{"compound": "BiMg₂FeO₆", "space_group": "R3", "method": "HSE06", "volume [Å³ per atom]": 11}
{"compound": "Ti₂TaO₂N₃(041)", "space_group": "Cmcm", "method": "r2SCAN", "surface energy [J/m²]": 1.2}
{"compound": "benitoite-type BaTiGe₃O₉", "method": "HSE06", "calculated band gap [eV]": 5.0}
{"compound": "In3SbTe4", "space_group": "R-3m", "system": "interstitial H", "method": "r2SCAN+rVV10", "binding energy of one added H atom [eV]": -0.77, "volume that one added H atom takes up [Å³]": 10.2, "change of the cell's net moment with one H atom added [μB]": 0.00}
{"compound": "Pb₂CdS₃", "space_group": "P3̄m1", "method": "r2SCAN+rVV10", "bulk modulus [GPa]": 68}
{"compound": "Rb₃Mg₂ZnAs₃", "space_group": "Cmme", "method": "HSE06+D3", "net magnetic moment [μB per atom]": 0.0}
{"compound": "K₂HgTe", "space_group": "P4/mmm", "method": "G0W0 with spin-orbit coupling", "calculated band gap [eV]": 2.1}
{"compound": "NbIr₂", "space_group": "I4/mmm", "system": "spin-restricted", "method": "r2SCAN", "volume [Å³ per atom]": 15}
{"compound": "CdBe4Te5", "space_group": "R3m", "method": "r2SCAN+rVV10", "density [g/cm³]": 5.31, "cohesive energy [eV/atom]": 3.36}
{"compound": "W₃TeS₅", "space_group": "P6̄2m", "method": "DD-RSH-CAM with spin-orbit coupling", "calculated excess of the least direct gap over the band gap by DD-RSH-CAM [eV]": 0.00}
{"compound": "Sc₅Si₆", "space_group": "Cmmm", "method": "r2SCAN", "shear modulus [GPa]": 69, "Young's modulus [GPa]": 170}
{"compound": "chromium(VI) oxide (CrO₃)", "space_group": "Ama2", "method": "r2SCAN+rVV10", "net magnetic moment [μB per atom]": 0.0}
{"compound": "SrCu₄Al", "space_group": "Cmmm", "method": "r2SCAN", "density [g/cm³]": 6.22, "cohesive energy [eV/atom]": 3.63, "states at Fermi level [per eV per atom]": 0.448}
{"compound": "V2O5", "space_group": "Pnma", "method": "r2SCAN+U+rVV10", "formation energy [eV per atom]": -2.2, "experiment": "V2O5 (Pmmn): formation enthalpy -1550 kJ/mol (298 K, Kubaschewski thermochemical tables)"}
{"compound": "YAlO3", "space_group": "Pbcm", "method": "r2SCAN", "formation energy [eV per atom]": -3.6, "experiment": "YAlO3 (perovskite, Pnma): formation enthalpy -1813.4 kJ/mol (298 K)"}
{"compound": "LaPtIn", "space_group": "P-62m", "method": "r2SCAN", "bulk modulus [GPa]": 94}
{"compound": "bixbyite-type iron sesquioxide", "method": "r2SCAN+U", "bulk modulus [GPa]": 202, "experiment": "Fe2O3 (hematite, R-3c): bulk modulus 228 GPa (isothermal, pressure derivative assumed 4, XRD)"}
{"compound": "silicon monoselenide (SiSe)", "space_group": "P2₁/c", "method": "HSE06+D3", "volume [Å³ per atom]": 23}
{"compound": "Ca₃Al₂Hf₂SiO₁₂", "space_group": "I4₁/acd", "method": "an estimate of Ce³⁺'s light (r2SCAN+U ΔSCF and a learned potential's force constants, scaled to measurement)", "estimated energy of Ce³⁺'s 5d-4f emission [eV]": 2.66}
{"compound": "cristobalite-like GeSe2", "space_group": "I-42d", "method": "r2SCAN+rVV10", "energy of a vacancy of Se in a face [eV]": 0.96}
{"compound": "titanium diarsenide (TiAs₂)", "space_group": "I4/mcm", "method": "r2SCAN", "shear modulus [GPa]": 47, "Young's modulus [GPa]": 125}
{"compound": "W₆GeSi", "space_group": "Pmma", "method": "r2SCAN", "net magnetic moment [μB per atom]": 0.0}
{"compound": "Li₄Hg₁₆Cd₁₃Mn₂Se₃₂", "space_group": "Cmm2", "method": "r2SCAN+rVV10", "net magnetic moment [μB per atom]": 0.0}
{"compound": "SbB₄As₃O₁₆", "space_group": "P4̄", "method": "r2SCAN", "shear modulus [GPa]": 41, "Young's modulus [GPa]": 97}
{"compound": "B₂SO₆", "space_group": "Cc", "method": "r2SCAN+rVV10", "density [g/cm³]": 2.42, "energy above competing phases [meV/atom]": 27, "cohesive energy [eV/atom]": 5.62}
{"compound": "Ta3Co3GaSiAs", "space_group": "P212121", "system": "(111) surface, no spin", "method": "r2SCAN", "surface energy [J/m²]": 2.5}
{"compound": "SrScHf₂N₄(011̄5)", "space_group": "R3̄m", "method": "PBEsol", "surface energy [J/m²]": 1.6}
{"compound": "TlInCl₂(221)", "space_group": "P2₁3", "method": "r2SCAN+rVV10", "surface energy [J/m²]": 0.3}
{"compound": "Ba₃LaY₈O₁₆", "space_group": "Pmn2₁", "method": "r2SCAN", "shear modulus [GPa]": 65, "Young's modulus [GPa]": 166}
{"compound": "CsIr₂S₄", "space_group": "Pm", "method": "r2SCAN+rVV10", "volume [Å³ per atom]": 25}
{"compound": "Ac₂SiCl₂", "space_group": "P3̄m1", "method": "r2SCAN+rVV10", "density [g/cm³]": 5.85, "energy above competing phases [meV/atom]": -19, "cohesive energy [eV/atom]": 4.92}
{"compound": "CsNaLiBi", "space_group": "P3̄m1", "method": "r2SCAN+rVV10", "shear modulus [GPa]": 10, "Young's modulus [GPa]": 24}